Formula; Space group; Case; lab value; Theory; Result
BiK2LiCl6; R3, rhombohedral; -; -; CAM-B3LYP; calculated smallest direct gap 7.739 eV
Al2GaAs3; Imm2, orthorhombic; -; -; PBEsol; calculated smallest direct gap 1.347 eV
In2SrI4; C2/m, monoclinic; at 4 GPa; -; HSE06; calculated smallest direct gap 2.225 eV
Al4CO4 (aluminum tetraoxycarbide); Cmc2_1, orthorhombic; +1% biaxial strain in the (001) plane, other dimensions held; -; r2SCAN; calculated smallest direct gap 4.354 eV
In3P2Sb; P-4m2; -; -; HSE06; calculated smallest direct gap 0.518 eV
hexagonal LiO; P63/mmc; +1.6% biaxial strain in the (10-10) plane, other dimensions held; unstrained LiO (P63/mmc): optical gap = 3.0 eV (powder, 295 K, UV/Vis diffuse reflectance); vdW-DF; calculated smallest direct gap 2.189 eV
SrP2O6 (strontium metaphosphate); C2/m, monoclinic; -; -; DSH; calculated smallest direct gap 8.676 eV
TlKTeSe4; Cm, monoclinic; -; -; MN12-SX; calculated smallest direct gap 1.694 eV
SnTiHfO6; P312, trigonal; at 3 GPa; -; HISS; calculated smallest direct gap 5.009 eV
ThSeF2; Pmmn, orthorhombic; on the lattice of ThSF2; -; revM06; calculated smallest direct gap 5.248 eV
Al2ScN3; P3m1, trigonal; -; -; GLLB-SC; calculated smallest direct gap 5.454 eV
PtSe2; R-3m; -; -; HSE12s; calculated smallest direct gap 1.212 eV
Pb2SnS3; Immm; +1.5% biaxial strain in the (010) plane, other dimensions held; -; HSE12s; "calculated smallest direct gap 0.394 eV; E(ε) − E(0) 5.413 meV per atom; average in-plane normal stress (+ tensile, − compressive) 2.142 GPa"
Hf2CaBaO6; Imm2, orthorhombic; -; -; HSE06; calculated smallest direct gap 5.693 eV
Ba2ZnWO6 (barium zinc tungstate); Fm-3m, cubic; +2.4% biaxial strain in the (110) plane; -; HSE06; "calculated smallest direct gap 4.536 eV; E(ε) − E(0) 11.92 meV per atom; average in-plane normal stress (+ tensile, − compressive) 5.723 GPa"
Li5PS; P4/mmm; +0.8% uniaxial strain along [001]; -; HSE06; calculated smallest direct gap 2.892 eV